DFT results

Crystal, Space group, System, Theory, Remark, Result, experiment
NaLiCl2, P4/mmm, -, WC, -, ΔH_f -1.8 eV atom⁻¹, -
RbNdTe2, R-3m, on the lattice of KNdTe2, DFT (PBEsol), -, magnetic moment 0.8 μB per atom, -
AuFeC₂O₆, "R-3, no. 148", -, DFT (LDA), not the ground state, maximum local spin moment 3.785 Bohr magnetons, -
C54 TiSi₂, -, -1.5% uniaxial strain along [001], DFT (r2SCAN), -, density of states within about 0.2 eV of the Fermi energy 0.334 states/eV per atom, -
RuCo₃Si₈, "Cmmm, no. 65", -, PET-OMat-S (machine-learned potential), -, volume 14 Å³/atom, -
Ga₂SeS, "Pmn2₁, no. 31", -, GW (G0W0 from PBE), -, "calculated direct gap E_g,dir 2.668 eV", -
Ba₂PtCdC₆, "Fm-3m, no. 225", -, DFT (PBEsol), -, ΔH_f 2.0 eV atom⁻¹, -
γ-TiCu, P4/nmm, -, SevenNet-l3i5 (machine-learned potential), -, volume 14 Å³/atom, volume = 14.22 Å³/atom (diffraction)
GaAlB₃N₅, "R3m, no. 160", "+1.5% biaxial strain in the (11-20) plane, other dimensions held", DFT (PBEsol), doubtful, average electron effective mass 0.45 m0, -
LaBiAl2O6, P-3m1, -, HSE06@PBE, -, "calculated direct gap E_g,dir 3.852 eV", -
FeNiB, "Ima2, no. 46", -, WC, -, density of states within about 0.2 eV of the Fermi energy 0.786 states/eV per atom; spin polarization near the Fermi level -33.29 %; maximum local spin moment 1.783 Bohr magnetons, -
beta-LiAlH₄, -, "+2% uniaxial strain along [001], other dimensions held", DFT (PBE), -, harmonic mean of the directional hole effective masses 4.832 m0, -
3C-GaP, -, +3% shear strain between [110] and [001], PET-MAD-S 1.6 (machine-learned potential), -, min. optical phonon freq. at Γ (imag. as negative) 344.3 cm⁻¹, -
LuRhCo, Imma, -, DFT (r2SCAN), doubtful: it includes the strain energy of another functional's geometry, ΔH_f -0.5 eV atom⁻¹, -
Ge, -, freestanding sheet, DFT (PBEsol), -, mean in-plane stiffness (2D Young's modulus) 52.91 N/m, -
BiAsSe2Te, -, "sheet, -2% biaxial strain in its plane", PET-OMAD-S (machine-learned potential), -, "energy difference ΔE with respect to the unstrained lattice 4.977 meV/atom; average in-plane stress σ_2D (+ tensile, − compressive) -1.557 N/m", -